Within HSE06, Na2InAlTe4 (space group I-4) is found to have a calculated lowest direct bandgap of 2.556 eV and a hole effective mass (harmonic mean over directions) of 0.505 m_0.
PbSn2Te3 (space group P-3m1) was studied in GGA-PBEsol, where its atomic volume equals 31.9 A^3/atom.
CuAu-ordered CuInS2 (space group P-4m2) was studied in r²SCAN, where its photon energy at which the absorption coefficient reaches 10 μm⁻¹ equals 1.936 eV, its R(589 nm) equals 26.21 %, its n(589 nm) equals 2.931, its imaginary refractive index (589 nm) equals 0.661, its n(193 nm) equals 2.113 and its imaginary refractive index (193 nm) equals 2.012. When CuInS2 (chalcopyrite, I-42d) is measured, the refractive index is 2.6.
Within LDA, C19H14F6N2 (space group P-1) (at 1 GPa) is found to have an atomic volume of 8.8 A^3/atom. In the lab, C19H14F6N2 (P-1) at ambient pressure shows a volume of 10.38 Å³/atom (90 K, diffraction).
Within EAM (force field), Ag5Cu3 (space group Amm2) (remark: without LO-TO splitting) is found to have a highest-frequency Γ mode without LO–TO splitting of 206 cm^-1.
Within PET-OMat-S (machine-learned potential), ScNbRuIn (space group P4mm) (-0.8% uniaxial strain along [100]) is found to have an atomic volume of 19.0 A^3/atom.
Within HISS, Ir5Sn2 (space group P4/mmm) (remark: doubtful: it relaxed to a cell whose proportions differ from the given one's by over 8%) is found to have an atomic volume of 16.5 A^3/atom.
Mo2WNi3AlGe2 (space group Pm) was studied in SevenNet-0 (machine-learned potential) (remark: doubtful: it relaxed to a cell whose proportions differ from the given one's by over 8%), where its lowest zone-centre optic mode frequency (negative when imaginary) equals 65.48 cm^-1.
Within vdW-DF2, Zn4As (space group Pm-3m) is found to have a D(E) averaged from about 0.2 eV below to about 0.2 eV above EF of 0.407 states/eV per atom, a stiffness matrix element C11 of 19.29 GPa, a stiffness matrix element C12 of 6.50 GPa and a stiffness matrix element C44 of -0.50 GPa.
Within OFR2, MoNi5 (space group P-62m) (at 10 GPa) is found to have an atomic volume of 10.7 A^3/atom.
Ru2AgCu5 (space group P3m1) was studied in GGA-PBEsol, where its D(E) averaged from about 0.2 eV below to about 0.2 eV above EF equals 0.808 states/eV per atom.
Within GGA-PBEsol, Ba2SiO4 (space group P21/m) (-2.4% biaxial strain in the (100) plane) is found to have an atomic volume of 17.1 A^3/atom. As measured, unstrained Ba2SiO4 (Pnma) has a volume of 15.84 Å³/atom (diffraction).